DFT results

WC gives a (111) thin film of strontium dihydride (about 10 Å thick, with Br for the outermost H) a computed Eg (direct) of 3.142 eV.

PET-OMAD-S (machine-learned potential) predicts that SnSi2 (space group C2/m) has a ΔHf of 0.10 eV atom⁻¹.

DFT (PBEsol) gives the (10-10) surface of wurtzite InSb (space group P63mc) (12.0 Å film) an ionization energy of 4.55 eV. In the lab, InSb (F-43m) shows an ionisation energy of 4.8 eV (photoemission threshold).

DFT (PBE) gives tetragonal pentatantalum trisilicide a cell parameter a of 6.560 Å and a unit cell dimension c of 11.94 Å. In the lab, it shows a = 9.88, c = 5.06 Å (β, W5Si3 type).

DFT (LDA) predicts that In2B2N2AsP (space group Pm) (remark: doubtful: it includes the strain energy of another functional's geometry) has a ΔH_mix relative to InBNP (P3m1) and InBNAs (P3m1) of 0.166 meV per atom.

SevenNet-l3i5 (machine-learned potential) gives a neutral Ge self-interstitial in Ge2SiN4 (space group Cc) (28-atom cell, from the pure elements) a ΔEf of 8.16 eV.

PBE+D3(BJ) gives an atomically thin sheet of 6H-cadmium(II) iodide (space group P-3m1) (4 layers) an average nearest-neighbor distance of 2.999 Å, a distance between the outermost atomic planes of 24.08 Å and a mean layer spacing of 6.870 Å.

DFT (PBE) gives ordered Ba0.5Sr0.5O(11-20) surface (space group R-3m) (5.7 Å film) an average nearest-neighbor distance of 2.550 Å, an extent of the slab's atomic coordinates along the surface normal of 3.782 Å and a minimum atomic pair distance r_min of 2.494 Å.

DFT (r2SCAN) gives naquite (iron monosilicide) an atomic volume of 10.7 Å^3/atom.

DFT (PBEsol) predicts that ordered Sc0.5In0.5N (space group Pmmn) has an ε∞ (isotropic average) of 9.273 and a long-wavelength refractive index n∞ averaged over polarisation directions of 3.045.

DFT (PBEsol) predicts that hexagonal hafnium diboride has a cell parameter a of 3.127 Å, a unit cell dimension c of 3.448 Å, a theoretical density of 11.38 g/cm^3, an average nearest-neighbor distance of 2.035 Å and a mean Hf–neighbor distance (12 nearest neighbors) of 2.496 Å. In experiments on HfB2 (P6/mmm), a = 3.142, c = 3.476 Å and the density is 11.2 g/cm³ (AlB2 type, X-ray density).

DFT (r2SCAN) predicts that α-germanium(111) surface (16.4 Å film, hydrogen-capped) has a computed E_gap of 0.61 eV.

DFT (r2SCAN) predicts that Ni3In2Sb2(010) surface (space group Cm) (4.1 Å film) (remark: doubtful: it includes the strain energy of another functional's geometry) has a surface energy γ of 1.02 J/m².

WC gives AuCu3O2(0001) surface (space group R-3m) (11.6 Å film) an EA of 5.17 eV.

PBE+D3(BJ) gives a Re atom occupying a Mo lattice site (site 3 of 3) in ordered W0.25Mo0.75S2 (space group Pmm2) (1 in 6) a cell parameter a of 3.146 Å, a b-axis lattice constant of 12.03 Å, a unit cell dimension c of 5.450 Å, an average distance from the dopant site to its 6 nearest neighbors of 2.389 Å and a relative change in mean atomic volume of -0.655 %.

HSE06@PBE predicts that the (110) facet of stishovite (silicon dioxide) (8.9 Å film) has an ionization energy of 9.10 eV. When SiO2 (amorphous) is measured, the ionisation energy is 9.4 eV.